First-principles data

compound  space group  system  theory  remark  result  experiment
KLiTa2O6  R3m  -  LAK  doubtful: it includes the strain energy of another functional's geometry  formation energy -2.56 eV per atom  -
magnesium silicon nitride  R3m  -  HSE06@PBE  -  calculated band gap 2.85 eV  MgSiN2 (Pna21): band gap = 5.6 eV (X-ray emission and absorption)
cubic perovskite SrNbO3  -  -  WC  doubtful  density of states within about 0.2 eV of the Fermi level 0.234 states/eV per atom  -
MgReSbBi  I4/mmm  -  PBEsol  -  formation energy 0.38 eV per atom  -
Pt2GeSi  Pmma  +1% biaxial strain in the (001) plane  PBEsol  doubtful  energy relative to the unstrained cell 2.065 meV/atom  -
In3NSb2  Immm  -  SCAN  -  density of states within about 0.2 eV of the Fermi level 0.316 states/eV per atom  -
Mg3Cd4SeTe6  Cm  +2% biaxial strain in the (001) plane, other dimensions held  HSE06@PBE  -  calculated band gap 1.90 eV  -
TlSe-type thallium indium disulfide  -  -  PBEsol  -  formation energy -0.52 eV per atom  -
TaSbO5  I4mm  -  rSCAN  -  calculated smallest direct gap 2.663 eV  -
AsSb3  Cm  -0.5% biaxial strain in the (100) plane  rVV10  -  volume 31.0 Å³ per atom  -
GaSbSe2Te  R3m  -  LDA  -  volume 24.4 Å³ per atom  -
Ge2STe  Pm  -0.8% biaxial strain in the (001) plane  PET-OMat-S (machine-learned potential)  without LO-TO splitting  highest zone-center phonon frequency 250 cm⁻¹  -
hcp Pd  P63/mmc  +1% biaxial strain in the (10-10) plane  EAM (force field)  -  volume 15.0 Å³ per atom  unstrained Pd (Fm-3m): volume = 14.75 Å³/atom (diffraction)
Mo2S3Se  P3m1  +1.5% biaxial strain in the (0001) plane  LDA  -  hole mass (harmonic mean over directions) 0.677 m_e  -
TiFePtNi  Pmmm  -  LDA  -  formation energy -0.59 eV per atom  -
Al2PAs  R3m  at 1.5 GPa  PBE  -  volume 21.7 Å³ per atom  -